PET-OMat-S (machine-learned potential) predicts that KNaTe (potassium sodium telluride) in P4/nmm has a bulk modulus of 16 GPa.

PET-OMat-S (machine-learned potential) predicts that CsCl-type BePd has a bulk modulus of 171 GPa.

PBEsol gives rock-salt AgBr in Fm-3m a bulk modulus of 53 GPa. As measured, AgBr (Fm-3m) has a bulk modulus of 40.5 GPa (300 K).

r²SCAN predicts that the Rh-Ag compound Rh3Ag in P4/mmm has a bulk modulus of 206 GPa.

PBEsol gives Hg4SeS3 in P-43m a bulk modulus of 58 GPa.

PBEsol predicts that the Ta-Nb-Mo compound TaNbMo2 in Fm-3m has a bulk modulus of 241 GPa.

PET-OMAD-S (machine-learned potential) gives LaInGe (lanthanum indium germanide) in P63/mmc a bulk modulus of 59 GPa.

PBEsol gives LiScS2 (lithium scandium sulfide) in R-3m (under uniaxial strain of +0.75% in the [1-100] direction) a bulk modulus of 59 GPa.

PBEsol predicts that BeZnSTe in R3m has a bulk modulus of 63 GPa.

PBE predicts that Si (silicon) has a bulk modulus of 89 GPa. In the lab, it shows a bulk modulus of 98 GPa (diamond).

PET-OMat-S (machine-learned potential) gives WVGeSi3 in P4mm a bulk modulus of 179 GPa.

PBE predicts that KI (potassium iodide) in Fm-3m has a bulk modulus of 11 GPa. In experiments on it, the bulk modulus is 12.15 GPa (rock salt, single crystal, 298 K, adiabatic, ultrasonic pulse).

PBEsol gives BeZnS2 (beryllium zinc sulfide) in P-4m2 (under uniaxial strain of -2.4% in the [001] direction) a bulk modulus of 91 GPa.

PBEsol predicts that the Zr-Ni-Sn compound ZrNi2Sn in Fm-3m has a bulk modulus of 165 GPa.

PBEsol gives AlAs (aluminum arsenide) a bulk modulus of 72 GPa. When AlAs (F-43m) is measured, the bulk modulus is 77 GPa (zincblende).

PBEsol predicts that WRuSi (tungsten ruthenium silicide) in F-43m has a bulk modulus of 242 GPa.

LDA gives cubic sodium antimonide a bulk modulus of 26 GPa.

PBEsol gives NbV2B6 (niobium vanadium boride) in R-3m a bulk modulus of 297 GPa.

PET-MAD-S 1.6 (machine-learned potential) predicts that Nb2Zr2CN in P4mm has a bulk modulus of 164 GPa.

PET-OMAD-S (machine-learned potential) predicts that GeSi5 in I-4m2 has a bulk modulus of 84 GPa.

PBEsol predicts that Ba3CaS4 (barium calcium sulfide) in Pm-3m has a bulk modulus of 49 GPa.

PBEsol gives NaMgAs in P4/nmm a bulk modulus of 35 GPa.

PET-OMAD-S (machine-learned potential) predicts that Zr2NbCN2 in I4mm has a bulk modulus of 247 GPa.

PBEsol gives NaH (sodium hydride) in Fm-3m (under 12 GPa) a bulk modulus of 65 GPa. Experiment gives NaH (NaCl, Fm-3m) at ambient pressure a bulk modulus of 19 GPa.

PBE gives antifluorite diiridium phosphide a bulk modulus of 280 GPa. In experiments on Ir2P (Fm-3m), the bulk modulus is 306 GPa (cubic anti-fluorite (CaF2-type), 300 K, synchrotron powder XRD in diamond anvil cell).

PET-OMat-S (machine-learned potential) gives InVNAs in R3m a bulk modulus of 40 GPa.

PET-OMAD-S (machine-learned potential) gives Be4Se3S in P-43m a bulk modulus of 79 GPa.

PBEsol gives ScInN2 (scandium indium nitride) in R-3m a bulk modulus of 196 GPa.

PBE predicts that the Co-Al compound CoAl3 in P4/mmm has a bulk modulus of 106 GPa.

PET-OMAD-S (machine-learned potential) predicts that K7NaS4 in P-43m has a bulk modulus of 21 GPa.

PET-OMAD-S (machine-learned potential) predicts that K2AuP (potassium gold phosphide) in Cmcm has a bulk modulus of 22 GPa.

PET-OMAD-S (machine-learned potential) gives alpha-NbPd3 a bulk modulus of 209 GPa.